Computed values

Mg$_2$HgZn$_2$Te$_5$ (R3m, rhombohedral), R3m order with 25% unlike pairs | PBE | theoretical energy gap: 0.43 eV
ZrO2 (P42/nmc) | GW (G0W0 from PBE) | theoretical energy gap: 5.53 eV; vs experimental value: band gap 5.8 eV (tetragonal)
La2YLuO6 (P3m1), at 6 GPa | HSE06@PBE | theoretical energy gap: 5.62 eV
Sn$_3$Ge$_5$ (P3m1, trigonal), +0.75% uniaxial strain along [11-20] | r2SCAN | theoretical energy gap: 0.00 eV
LiTaO$_3$ (lithium tantalate) (Cmcm, orthorhombic), -1% biaxial strain in the (100) plane | HSE06 | theoretical energy gap: 5.29 eV; vs experimental value: unstrained LiTaO3 (R3c): band gap 4.8 eV (powder, UV-vis diffuse reflectance)
NaBiTi2O6 (R3) | HSE06 | theoretical energy gap: 3.94 eV; vs experimental value: Na0.5Bi0.5TiO3 (alloy, R3c): optical gap 3.03 eV (ceramic, UV-visible)
rock-salt germanium monosulfide (Fm$\bar{3}$m, cubic), at 5 GPa | LDA | theoretical energy gap: 0.00 eV; vs experimental value: GeS (orthorhombic, Pnma) at ambient pressure: band gap 1.8 eV
B20 MnSi (P213) | PBE+D2 | theoretical energy gap: 0.00 eV; vs experimental value: band gap 0 eV (a metal, no gap)
InScO3 (P63/mmc), on the lattice of InGaO3 | PBE | theoretical energy gap: 3.21 eV
Be$_{12}$Zr (I4/mmm, tetragonal) | WC | theoretical energy gap: 0.00 eV
LiAgTa$_2$O$_6$ (R3, rhombohedral) | WC | theoretical energy gap: 2.16 eV
Hf$_2$TaS$_5$Se (Cm, monoclinic), +1.5% biaxial strain in the (001) plane | LDA | theoretical energy gap: 0.00 eV
NaCl-type lithium hydride, +2% uniaxial strain along [111] | HSE06@PBE | theoretical energy gap: 3.99 eV
LaBiO$_3$ (R3c, rhombohedral), -1% uniaxial strain along [0001] | HSE06@PBE | theoretical energy gap: 4.37 eV
ZrPtS4 (P2/m), -3% biaxial strain in the (100) plane, other dimensions held | LDA (VWN) | theoretical energy gap: 0.32 eV
NbPtSe$_2$Te$_2$ (Pm, monoclinic) | r²SCAN+D3(BJ) | theoretical energy gap: 0.00 eV
Fe$_3$Co$_3$Cd$_2$C$_2$ (P4mm, tetragonal) | PBEsol | theoretical energy gap: 0.00 eV
Ge$_3$Si$_3$N$_8$ (P$\bar{6}$, hexagonal), +2% uniaxial strain along [0001], other dimensions held | PBE | theoretical energy gap: 2.69 eV
Mg$_2$ZnO$_3$ (P$\bar{3}$m1, trigonal) | HSE06 | theoretical energy gap: 4.64 eV
KNaH$_4$N$_2$ (Pm, monoclinic), at 3 GPa | HSE06@PBE | theoretical energy gap: 3.47 eV
InNbC2 (P63mc) | PBEsol+SOC | theoretical energy gap: 0.35 eV
Rh$_2$S$_3$ (rhodium(III) sulfide) (R$\bar{3}$c, rhombohedral), at 3 GPa | HSE06@PBE | theoretical energy gap: 1.10 eV; vs experimental value: Rh2S3 (Pbcn) at ambient pressure: band gap 0.8 eV (300 K, thermal activation)
BiRuLa$_2$O$_6$ (R3, rhombohedral), at 2.5 GPa | HSE06 | theoretical energy gap: 0.00 eV
SnWO$_5$ (Amm2, orthorhombic), +2% biaxial strain in the (010) plane | PBE | theoretical energy gap: 0.00 eV